| formula | space group | case | theory | remark | result | lab value |
|---|---|---|---|---|---|---|
| CdI2-type MnI2 | - | on the r2SCAN+U+rVV10 structure | CAM-B3LYP | - | computed bandgap energy 6.03 eV | MnI2 (P-3m1): band gap = 4.4 eV (film, 1 layer, scanning tunnelling microscopy and spectroscopy) |
| NbF5 | C2/m, no. 12 | - | DFT (LDA) | - | volume 12.8 A^3/atom | volume = 14.72 Å³/atom (diffraction) |
| pyrochlore Nd2Zr2O7 | - | - | revPBE | without LO-TO splitting | highest Γ-point phonon frequency 714 1/cm | - |
| B1 ZrC | - | - | RPBE | - | E_f -0.82 eV/atom | formation enthalpy = -44.4 kcal/mol (298 K) |
| Ir2S3 | Pbcn, no. 60 | - | r²SCANh | - | E_f -0.57 eV/atom | formation enthalpy = -234 kJ/mol |
| rock salt EuS | Fm-3m, no. 225 | - | r²SCANh | - | magnetization M 3.50 Bohr magnetons per atom | net moment = 3.5 μB/atom (roughly, at a low temperature, by SQUID magnetometry, on a sintered polycrystal) |
| α-MnS | - | - | DFT-PBEsol | - | E_f -0.50 eV/atom | formation enthalpy = -214 kJ/mol, or -1.11 eV/atom (298 K, thermochemical tables) |
| Cr3B4 | Immm, no. 71 | - | rev-vdW-DF2 | - | volume 7.9 A^3/atom | volume = 8.20 Å³/atom (diffraction) |
| pyrite-type RuS2 | Pa-3, no. 205 | - | rev-vdW-DF2 | - | a-axis length 5.635 Å | a = 5.614 Å (laurite) |
| Cu | - | - | HSEsol | - | a-axis length 3.581 Å | a = 3.608 Å |
| Na2SiO3 | Cmc21, no. 36 | - | DFT-PBE | - | volume 13.3 A^3/atom | volume = 12.58 Å³/atom (diffraction) |
| KTaO3 | Pm-3m | - | DFT (LDA) | - | electronic dielectric constant 5.45 | electronic permittivity = 4.592 |
| LaOBr | P4/nmm, no. 129 | - | PBE+D3 | - | E_f -3.05 eV/atom | - |
| K3SmAs2S8 | C2/c, no. 15 | - | r²SCAN0 | - | a-axis length 10.442 Å; b-axis lattice constant 19.007 Å; lattice constant c 8.909 Å; β 117.20 degrees | - |
| delta-Er2S3 | P21/m | - | DFT-HSE06 | 4f levels left out | computed smallest valence-to-conduction band separation at the same k-point 2.31 eV | band gap = 2.58 eV (monoclinic, single crystal) |
| Nb5Ge3 | I4/mcm, no. 140 | - | MACE-MPA-0 (a learned potential that was trained on PBE), at its own relaxed structure and not DFT's | - | E_f -0.50 eV/atom | - |
| HfB2O5 | P21/c | - | r²SCAN+D4 | - | bulk elastic modulus 245 GPa | bulk modulus = 223 GPa (single crystal, synchrotron single-crystal X-ray diffraction in a diamond anvil cell) |
| Sn4As3 | R-3m, no. 166 | - | RPBE | - | volume 27.0 A^3/atom | volume = 24.76 Å³/atom (diffraction) |
| GaF3 | R-3c | - | DFT-r2SCAN | - | crystal cohesive energy 4.27 eV/atom | cohesive energy = 4.35 eV per atom (heats of formation) |
| cubic BaSnO3 | Pm-3m, no. 221 | - | PBE0 | - | static dielectric constant κ 19.1 | static permittivity = 20 (perovskite, ceramic) |
| K4Ge(P2S6)2 | C2/c, no. 15 | - | rev-vdW-DF2 | - | a-axis length 11.965 Å; b-axis lattice constant 7.763 Å; lattice constant c 23.266 Å; β 99.60 degrees | - |
| defect chalcopyrite CdIn2Te4 | I-4, no. 82 | - | r²SCANh | - | a-axis length 6.362 Å; lattice constant c 12.524 Å | a = 6.2 Å |
| FeAl2O4 | Fd-3m, no. 227 | - | revPBE+D3 | D3 may have made this false | spin moment of iron 3.15 μB | - |
| Pb3BiV3O12 | Cc, no. 9 | - | MS2 | - | a-axis length 10.769 Å; b-axis lattice constant 15.224 Å; lattice constant c 9.320 Å; β 125.29 degrees | - |
| rhombohedral TiF3 | - | - | DFT-HSE06 | - | E_f -3.66 eV/atom | formation enthalpy = -1435 kJ/mol, or -3.718 eV/atom (298 K) |
| BaFeF4 | Cmc21, no. 36 | - | DFT-PBEsol | - | computed bandgap energy 0.36 eV | - |
| spinel-type K2Zn(CN)4 | - | - | LAK | - | E_f -0.23 eV/atom | formation enthalpy = -100 kJ/mol (298 K) |
| B2 NiGa | - | - | BEEF-vdW | - | E_f -0.33 eV/atom | formation enthalpy = -89.7 kJ/mol, or -0.465 eV per atom (give or take 0.02, by high-temperature direct synthesis calorimetry) |
| kyawthuite (BiSbO4) | C2/c, no. 15 | - | PBE0 | the highest polar mode's | ω_TO(Γ) 721 1/cm | - |
| altaite (PbTe) | - | - | HSEsol | - | static dielectric constant κ 438.0 | static permittivity = 425 (rock-salt) |
| spodumene (LiAlSi2O6) | - | - | r²SCAN+rVV10 | - | bulk elastic modulus 151 GPa | bulk modulus = 147.7 GPa (single crystal, single-crystal X-ray P-V data to 3.19 GPa) |
| CsBa2SnS4Cl | P21/c, no. 14 | - | revPBE+D3 | - | a-axis length 10.015 Å; b-axis lattice constant 8.849 Å; lattice constant c 12.495 Å; β 91.08 degrees | - |